Simulation summary

Q: What does r²SCAN give for ScAl3 (space group #139)?
A: The atomic volume is 17 Å³ per atom.

Q: What does r²SCAN give for WFe2B2 (space group #136)?
A: The enthalpy of formation is -0.2 eV per atom.

Task: estimate the r²SCAN result for the (331) surface of Nb12GaGe3 (space group Fm-3).
Answer: E_surf 2.1 J/m^2

Task: estimate the r²SCAN result for BiAuO3 (space group #57).
Answer: density ρ 10.16 g/cm^3, decomposition energy ΔE_d (compound minus competing phases) 5 meV per atom and cohesive energy 3.60 eV per atom

Task: estimate the phonons at Γ and the response to a field (r2SCAN+rVV10) result for Zn4BiSb7 (space group P21) (temperature: 600, bands: hse06, carriers: electrons, doping: 19).
Answer: AMSET input static dielectric constant ε_0 14.3 and effective polar-optical-phonon (POP) energy 18 meV

In experiments on WS2 (R3m), the volume is 17.74 Å³/atom (diffraction).
Q: What does r2SCAN+D4 give for 3R-WS2 (space group R3m)?
A: The atomic volume is 18 Å³ per atom.

When Ru2B3 (P63/mmc) is measured, the volume is 9.36 Å³/atom (diffraction).
Q: What does r²SCAN give for Ru2B3 (space group P63/mmc)?
A: The atomic volume is 9 Å³ per atom.

Q: What does GLLB-SC give for Tl2Sb2O(PO4)2 (space group P21/c)?
A: The computed offset of the lowest direct bandgap above the fundamental bandgap with the GLLB-SC functional is 0.14 eV.

Q: What does G0W0 from r2SCAN give for Cs4SnO4 (space group #15) (start: r²SCAN)?
A: The smallest vertical quasi-particle gap at the G₀W₀ level with an r²SCAN reference is 4.70 eV and the energy difference between the lowest direct and fundamental quasiparticle gaps (G₀W₀, r²SCAN starting point) is 0.05 eV.

Task: estimate the r2SCANh result for ordered CaPbZr0.5Ti1.5O6 (space group #1).
Answer: computed E_g^dir 3.14 eV, computed energy gap including spin-orbit interaction 2.76 eV, density ρ 6.24 g/cm^3 and decomposition energy ΔE_d (compound minus competing phases) 51 meV per atom

Task: estimate the r2SCAN+rVV10 result for C15 Laves phase BaPd2(111).
Answer: E_surf 1.1 J/m^2

Q: What does r²SCAN give for CaIr5 (space group P6/mmm)?
A: The net magnetization is 0.1 μ_B/atom.

Task: estimate the r²SCAN result for CaGeSi4 (space group #164).
Answer: width of the hyperbolic energy window 0.00 eV, C* 2, perceptual lightness L* 73, a* (CIE 1976 L*a*b*) -1, colour coordinate b* -2 and flat-surface absorptance averaged over the solar spectrum 60 %

Q: What does r²SCAN give for La4IrO7 (space group #12)?
A: The smallest principal value of ħω_p is 0.05 eV, the median-to-maximum ratio of the plasma frequencies along the three principal axes is 0.05, the flat-surface absorptance averaged over the solar spectrum is 76 %, the visible light transmittance of a film 10 nm thick is 89 %, the plasmonic quality factor −ε_1/ε_2 at 633 nm is 0.00 and the reflectance R at λ = 633 nm is 14 %.

Task: estimate the r²SCAN result for Sc7Ti2TaN10 (space group #12).
Answer: density ρ 5.63 g/cm^3, decomposition energy ΔE_d (compound minus competing phases) 18 meV per atom, cohesive energy 6.72 eV per atom and DOS at the Fermi level 0.23 per eV per atom

Q: What does r2SCAN+rVV10 give for KTlIn2TeSe3 (space group #127)?
A: The shear elastic modulus is 16 GPa and the Young's modulus of elasticity is 40 GPa.